At the HSE06 level, CsTlCu2Cl4 (I222) shows a volume of 33.1 Å³ per atom. At the PBEsol level, MgCu2SiTe3S (Pc) shows a volume of 24.7 Å³ per atom. According to PET-OMat-S (machine-learned potential), Mn7FeB8 (Cm) has a volume of 8.3 Å³ per atom. At the r²SCAN level, ordered Hf0.75Zr0.25TiMnRu (P-43m) (remark: doubtful) shows a volume of 15.3 Å³ per atom. At the LDA level, Ag2CdSnTe3Se (Cm) shows a volume of 30.4 Å³ per atom. According to PET-OMat-S (machine-learned potential), Co6Pd3PtNi6 (Fmm2) has a volume of 12.1 Å³ per atom. According to HSE06+D3, ordered SnS0.5Se1.5 (Cm) has a volume of 25.8 Å³ per atom. At the PET-MAD-S 1.6 (machine-learned potential) level, BaAlInPo4 (I222) shows a volume of 39.6 Å³ per atom. At the MACE-MPA-0 (machine-learned potential) level, Ta2Co6B (Fm-3m) shows a volume of 11.4 Å³ per atom. At the r²SCAN level, YSc3As4 (Cmmm) shows a volume of 21.6 Å³ per atom. At the r2SCAN+SOC level, rock-salt SrPo shows a volume of 40.3 Å³ per atom. Measurements on it find a volume of 39.23 Å³/atom (diffraction). At the r2SCAN+D3(BJ)-ATM level, NaBi2NbO6 (P21/c) shows a volume of 13.6 Å³ per atom. According to PBEsol, Sc4AsTeSe3 (Cm) has a volume of 22.5 Å³ per atom. At the SevenNet-0 (machine-learned potential) level, ordered Mn3Ge0.5Sn0.25Si0.25 (Fm-3) shows a volume of 12.0 Å³ per atom. At the r2SCAN+rVV10 level, Se8TeO3 (C2) shows a volume of 24.0 Å³ per atom. According to PBEsol, TlHgCl3 (Pnma) has a volume of 27.2 Å³ per atom. At the r²SCAN level, V2Mo5 (C2/m) shows a volume of 14.9 Å³ per atom. According to r²SCAN, Na8Mo2N4SO3 (P1) has a volume of 16.1 Å³ per atom. According to MACE-MPA-0 (machine-learned potential), Mg2Zn3CdSe4Te2 (Cm) has a volume of 27.9 Å³ per atom. According to PET-OMAD-S+D3(BJ) (machine-learned potential), SrAgP (P63/mmc) has a volume of 21.4 Å³ per atom. Experiment gives it a volume of 23.09 Å³/atom (diffraction). According to r²SCAN, Ba2VSe4 (P21/m) has a volume of 31.0 Å³ per atom. According to PBEsol, TiMnFeAl (F-43m) has a volume of 12.4 Å³ per atom. According to PBEsol, Ta5Pd (Cmmm) has a volume of 17.1 Å³ per atom. At the PBEsol level, pyrochlore Sc2Si2O7 (Fd-3m) shows a volume of 9.1 Å³ per atom. Measurements on Sc2Si2O7 (C2/m) find a volume of 11.47 Å³/atom (diffraction). According to PET-MAD-S 1.6 (machine-learned potential), Li2SnF6 (C2/m) has a volume of 10.6 Å³ per atom. At the PBEsol level, KVN2 (I41/amd) shows a volume of 17.2 Å³ per atom. According to PBEsol, Hf4C3N (P4/mmm) has a volume of 12.0 Å³ per atom. According to r²SCAN, Pb2ClF5 (I4mm) has a volume of 24.5 Å³ per atom. According to mBEEF, ordered Zn0.25Cd0.25Hg0.5S0.75Se0.25 (Pm) has a volume of 25.2 Å³ per atom. According to MACE-MPA-0 (machine-learned potential), BaSr3Ir2O9 (P-3m1) has a volume of 16.2 Å³ per atom. At the PBEsol level, RbK2ReO4 (I-4) shows a volume of 19.2 Å³ per atom. At the SevenNet-0 (machine-learned potential) level, Ti4InGeC2 (P-6m2) shows a volume of 14.3 Å³ per atom.